{"compound": "Mn2P", "space_group": "Pnma", "method": "DFT (r2SCAN)", "calculated bandgap [eV]": 0.00, "measured": "Mn2P (P-62m): band gap 0 eV (a metal, no gap)"}
{"compound": "monoclinic Li48TcO22N", "space_group": "Pm", "method": "hybrid DFT (HSE06)", "calculated bandgap [eV]": 2.69}
{"compound": "LiAg24Ca7F48", "space_group": "P1", "method": "DFT (r2SCAN)", "calculated bandgap [eV]": 0.36}
{"compound": "CaAl2SiO6", "space_group": "P-1", "method": "DFT (r2SCAN)", "calculated bandgap [eV]": 5.77}
{"compound": "CsSe3S3", "space_group": "P1", "method": "hybrid DFT (HSE06)", "calculated bandgap [eV]": 2.01}
{"compound": "tetragonal Ge2Si", "space_group": "P42/ncm", "method": "DFT (r2SCAN)", "calculated bandgap [eV]": 0.90}
{"compound": "triclinic NaSr4GdYAl(BO3)6", "space_group": "P1", "method": "hybrid DFT (HSE06)", "calculated bandgap [eV]": 6.63}
{"compound": "rhombohedral Rb4BP2", "space_group": "R-3m", "method": "hybrid DFT (HSE06)", "calculated bandgap [eV]": 0.00}
{"compound": "tetragonal Cs4RbLi4Te4", "space_group": "I4/mmm", "method": "r2SCAN+rVV10", "calculated bandgap [eV]": 0.00}
{"compound": "rhombohedral Sr3LaSbTe2Se", "space_group": "R3m", "method": "G0W0 with spin-orbit coupling", "calculated bandgap [eV]": 1.43}
{"compound": "monoclinic Ga6SnO10F2", "space_group": "C2/m", "method": "G0W0 with spin-orbit coupling", "calculated bandgap [eV]": 4.53}
{"compound": "NaInAl2Se4", "space_group": "I422", "method": "DD-r2SCANH with spin-orbit coupling", "calculated bandgap [eV]": 2.53}